Calculated properties

PW91 gives CsPbI3 (Pnma) a formation energy from the elements of -1.4 eV per atom. In the lab, it shows a formation enthalpy of -538.9 kJ/mol, or -1.117 eV/atom (solution calorimetry in DMSO). GGA-PBEsol gives RuPdNiSi$_6$ (ruthenium palladium nickel silicide) (Imm2, No. 44) a formation energy from the elements of -0.4 eV per atom. RPBE predicts that Bi2CoAlO6 (Pmm2) (remark: not the ground state; doubtful: it includes the strain energy of another functional's geometry) has a formation energy from the elements of -1.3 eV per atom. rSCAN gives HfMo$_3$N$_4$ (hafnium molybdenum nitride) (P4/mmm, No. 123) (remark: doubtful: it includes the strain energy of another functional's geometry) a formation energy from the elements of -0.6 eV per atom. MACE-MPA-0+D3(BJ) (machine-learned potential) predicts that W$_4$S$_5$Se$_3$ (Pm, No. 6) (ordered Pm structure with 35% unlike-atom pairs) has a formation energy from the elements of -0.8 eV per atom. RPBE gives Hf$_2$WSiO$_8$ (I$\bar{4}$m2, No. 119) (remark: doubtful: it includes the strain energy of another functional's geometry) a formation energy from the elements of -2.4 eV per atom. SevenNet-0 (machine-learned potential) predicts that Ag$_2$Au$_2$TeSe (Amm2, No. 38) has a formation energy from the elements of 0.0 eV per atom. PET-OMat-S (machine-learned potential) gives RuCo$_2$IrSi$_8$ (ruthenium cobalt iridium silicide) (R3m, No. 160) a formation energy from the elements of -0.4 eV per atom. GGA-PBE predicts that SrZnRuO4 (I4mm) (remark: doubtful: it includes the strain energy of another functional's geometry) has a formation energy from the elements of -1.4 eV per atom. GGA-PBE gives Ga2Cu (P-3m1) a formation energy from the elements of 0.0 eV per atom. optB88-vdW gives β-Si$_3$N$_4$ (remark: doubtful: it includes the strain energy of another functional's geometry) a formation energy from the elements of -1.2 eV per atom. Experiment gives it a formation enthalpy of -828 kJ/mol (powder, 298.15 K, fluorine combustion calorimetry). SevenNet-0 (machine-learned potential) gives BaZnPF (P4/nmm) a formation energy from the elements of -1.9 eV per atom. PET-MAD-S 1.6 (machine-learned potential) predicts that Cs$_2$PbGeBr$_6$ (P4/mmm, No. 123) has a formation energy from the elements of -1.5 eV per atom. SevenNet-0 (machine-learned potential) gives Hf$_2$ZrSiO$_8$ (I$\bar{4}$m2, No. 119) a formation energy from the elements of -3.2 eV per atom. GGA-PBEsol predicts that ZrB12 (Fm-3m) has a formation energy from the elements of -0.2 eV per atom. WC gives TaNbC$_2$ (tantalum niobium carbide) (Pmmn, No. 59) (remark: doubtful: it includes the strain energy of another functional's geometry) a formation energy from the elements of -0.7 eV per atom.